Simulation summary

| compound | space group | case | measured | theory | remark | formation enthalpy [eV/atom] |
|---|---|---|---|---|---|---|
| VZnCd₂Al₃ | C2/m | - | - | HSE06 | doubtful: it includes the strain energy of another functional's geometry | 0.01 |
| Rh₆AgAuZn₄ | I4/mmm | - | - | PBEsol | - | -0.13 |
| Pb₃ZnS₂Te₂ | P3m1 | - | - | WC | doubtful: it includes the strain energy of another functional's geometry | -0.29 |
| ordered Cs₀.₅K₀.₅CaSb | P4mm | - | - | RPA@r2SCAN | - | -0.94 |
| Co₄Mn₃ | R-3m | - | - | SevenNet-l3i5 (machine-learned potential) | - | -0.02 |
| Ba₃P₂O₂S₆ | P-3m1 | - | - | r2SCAN-L | doubtful: it includes the strain energy of another functional's geometry | -1.81 |
| RuFeP₄ | P2/m | - | - | LDA | doubtful: it includes the strain energy of another functional's geometry | -0.70 |
| Hf2TaRu | P4/mmm | - | - | PBEsol | - | -0.32 |
| LiNbIrAl | P-42m | - | - | PET-OMat-S (machine-learned potential) | - | -0.55 |
| ZrIn₂Ga | I4/mmm | - | - | PET-OMat-S (machine-learned potential) | - | -0.31 |
| K₄ThSe₄ | C2/m | - | - | PBEsol | - | -1.36 |
| ordered Sn₀.₅Ge₀.₅AlP₂ | Fmm2 | - | - | PBEsol | - | -0.17 |
| MgZn₆Te₇ | R3m | - | - | PET-MAD-S 1.6+D3(BJ) (machine-learned potential) | - | -0.63 |
| AgPbOBr | P4/nmm | - | - | r2SCAN+rVV10 | - | -0.86 |
| Ni3CoPt4 | C2/m | - | - | optPBE-vdW | doubtful: it includes the strain energy of another functional's geometry | -0.07 |
| Ti₃Ni₃Ge₂Si | Imm2 | - | - | r²SCAN | - | -0.78 |
| MgSc₂SnO₆ | P-6m2 | - | - | MACE-MPA-0 (machine-learned potential) | - | -2.75 |
| YbFeIn₅ | P4/mmm | - | - | LAK | not the ground state | -0.19 |
| Ag₄CuBr₅ | R3m | - | - | LDA | - | -0.47 |
| Mg₂CdS₂Te | Cmc2₁ | - | - | PET-OMat-S (machine-learned potential) | - | -1.02 |
| SnCd₃SSe₃ | I4mm | - | - | r²SCAN | - | -0.58 |
| WOBr₄ | I4 | - | formation enthalpy -548 kJ/mol (tetragonal) | r²SCAN | doubtful: it includes the strain energy of another functional's geometry | -1.13 |
| NiAs-type IrSn | - | - | - | OFR2 | - | -0.26 |
| KSrP | P4/nmm | - | - | HSE06 | - | -0.76 |
| Pd₈Ge₂Bi | C2/m | - | - | HSE06 | doubtful: it includes the strain energy of another functional's geometry | -0.58 |
| Ni2Zn | Immm | - | - | HSE06 | doubtful: a missing or small moment may come from starting with too little spin, or none | -0.04 |
| C6H8Al2O4 | P-1 | - | - | LDA | doubtful: it includes the strain energy of another functional's geometry | -0.89 |
| HfPd₃ | Pm-3m | - | HfPd3 (P63/mmc): formation enthalpy -354 kJ/mol (powder, direct synthesis calorimetry) | PBEsol | - | -0.90 |
| ScHf₃C₂Te₂ | P-3m1 | P-3m1 site ordering, fraction of unlike pairs = 0% | - | HSE06 | doubtful: it includes the strain energy of another functional's geometry | -1.00 |
| ordered Hf₀.₅Zr₀.₅SnAs | I-4m2 | - | - | OFR2 | doubtful: it includes the strain energy of another functional's geometry | -0.55 |
| Ti₄TaAl₅ | P4/mmm | - | - | MACE-MPA-0 (machine-learned potential) | - | -0.37 |
| Mn₂RhAuSb₂ | P-4m2 | - | - | HSE06 | doubtful: it includes the strain energy of another functional's geometry | -0.47 |